1. BaSbO2I (space group Cmcm, No. 63): HSE theoretical minimum vertical gap between the valence and conduction bands 3.70 eV, theoretical Eg (with SOC) 3.55 eV, theoretical smallest direct gap including spin–orbit coupling (SOC) 3.67 eV
2. stillwellite-type barium borophosphate: r²SCAN theoretical minimum vertical gap between the valence and conduction bands 6.40 eV
3. ZnGe2F6 (space group C2/c, No. 15): HSE theoretical minimum vertical gap between the valence and conduction bands 5.50 eV, theoretical Eg (with SOC) 5.50 eV
4. GdHI2 (space group P6_3/mmc, No. 194): HSE theoretical minimum vertical gap between the valence and conduction bands 3.84 eV, theoretical Eg (with SOC) 3.41 eV
5. RbNbB2O6 (space group Pmn21): HSE theoretical minimum vertical gap between the valence and conduction bands 5.09 eV, theoretical Eg (with SOC) 4.84 eV
6. Tm5Ru2O12 (space group C2/m, No. 12): HSE (remark: 4f levels left out) theoretical minimum vertical gap between the valence and conduction bands 2.35 eV
7. Sr5Ru4O15 (space group P-3c1, No. 165): HSE theoretical minimum vertical gap between the valence and conduction bands 1.81 eV
8. K2CoCl4 (potassium tetrachlorocobaltate(II)) (space group P2_1/m, No. 11): r²SCAN+U+rVV10 theoretical minimum vertical gap between the valence and conduction bands 3.70 eV
9. C6H6BNO4 (space group P2_1/c, No. 14): HSE theoretical minimum vertical gap between the valence and conduction bands 3.50 eV, theoretical Eg (with SOC) 3.45 eV
10. C12H10Cl2NNaO5 (space group P-1, No. 2): HSE theoretical minimum vertical gap between the valence and conduction bands 2.35 eV, theoretical Eg (with SOC) 2.17 eV
11. Tl2InVCl6 (space group P-1, No. 2): r²SCAN+U+rVV10 theoretical minimum vertical gap between the valence and conduction bands 1.03 eV, theoretical Eg (with SOC) 1.03 eV
12. ZrMoO4 (space group C2/m): HSE theoretical minimum vertical gap between the valence and conduction bands 1.71 eV
13. SrLa2Te4 (space group I-42d, No. 122): HSE theoretical minimum vertical gap between the valence and conduction bands 1.91 eV, theoretical Eg (with SOC) 1.60 eV, theoretical smallest direct gap including spin–orbit coupling (SOC) 1.60 eV
14. InAlVF6 (space group P312, No. 149): HSE theoretical minimum vertical gap between the valence and conduction bands 3.30 eV
15. BaAu2S2 (space group I41/amd): r²SCAN+rVV10 theoretical minimum vertical gap between the valence and conduction bands 1.79 eV, theoretical Eg (with SOC) 1.70 eV; vs experiment: band gap = 2.49 eV
16. DyPS4 (space group I4_1/acd, No. 142): HSE (remark: 4f levels left out) theoretical minimum vertical gap between the valence and conduction bands 3.24 eV
17. Cm4VO4Se4 (space group C2/m): HSE theoretical minimum vertical gap between the valence and conduction bands 1.84 eV, theoretical Eg (with SOC) 1.74 eV
18. Mn3Fe2Cr(PO4)6 (space group P1, No. 1): r²SCAN+U theoretical minimum vertical gap between the valence and conduction bands 0.61 eV
19. FeTi2O5 (ferrous dititanate) (space group C2/c, No. 15): HSE theoretical minimum vertical gap between the valence and conduction bands 2.04 eV
20. Sr2MgBiP (space group Cmc2_1, No. 36): HSE theoretical minimum vertical gap between the valence and conduction bands 1.66 eV, theoretical Eg (with SOC) 0.95 eV, theoretical smallest direct gap including spin–orbit coupling (SOC) 1.29 eV
21. CuGeAsS (space group R3m): HSE theoretical minimum vertical gap between the valence and conduction bands 0.39 eV, theoretical Eg (with SOC) 0.39 eV, theoretical smallest direct gap including spin–orbit coupling (SOC) 0.39 eV
22. Al(NH3)3Cl3 (space group P-1, No. 2): HSE theoretical minimum vertical gap between the valence and conduction bands 6.55 eV, theoretical Eg (with SOC) 6.45 eV
23. Rb3NpF6 (space group P2_1/c, No. 14): r²SCAN+U theoretical minimum vertical gap between the valence and conduction bands 1.66 eV, theoretical Eg (with SOC) 1.29 eV
24. C19H17N (space group P2_1, No. 4): HSE theoretical minimum vertical gap between the valence and conduction bands 3.66 eV, theoretical Eg (with SOC) 3.65 eV